First-principles data

ordered Mg0.75Zn0.25Se0.25S0.25Te0.5 in Pm, 2 + 2 superlattice by DFT (r2SCAN) → harmonic average of the effective mass of holes over crystal directions 0.529 m₀
CaMgO2S2Zn2 in P3m1, 2 + 2 superlattice by LAK (remark: doubtful: it includes the strain energy of another functional's geometry) → formation energy -1.94 eV per atom
LaCmBr3Cl3 in P-6, 1 + 1 superlattice by PBE0-1/3 → theoretical energy band gap 6.29 eV
HfIr in P4/mmm by hybrid DFT (HSE06) (remark: doubtful: it includes the strain energy of another functional's geometry) → formation energy -1.07 eV per atom; vs lab value: HfIr (phase not stated): formation enthalpy -196.1 kJ/mol (crystal structure not reported)
O1-NiO2 by LDA+U → m_e* 0.68 m₀
FeIrTi2 in Fm-3m by DFT (r2SCAN) (remark: doubtful: it includes the strain energy of another functional's geometry) → formation energy -0.65 eV per atom
A-type O3Y2 by DFT (r2SCAN) → elastic stiffness constant C44 88.35 GPa, polycrystalline Poisson's ratio ν (Hill average) 0.346, longitudinal wave velocity of the polycrystalline aggregate 6.337 km s⁻¹, v_t (polycrystal) 3.072 km s⁻¹, Debye temperature from elastic constants 431.3 K; vs lab value: O3Y2 (Ia-3): Poisson's ratio 0.29 (ceramic, Raytran yttria), longitudinal speed of sound 6.931 km/s (polycrystal, 99.7% dense, ultrasonic), transverse speed of sound 3.67 km/s (polycrystal, 99.99% dense, ultrasonic pulse-echo); O3Y2 (cubic, Ia-3): Debye temperature 465 K (single crystal)
CuIrZr4 in P4/mmm by hybrid DFT (HSE06) → average DOS within approximately ±0.4 eV of the Fermi level 0.522 states/eV per atom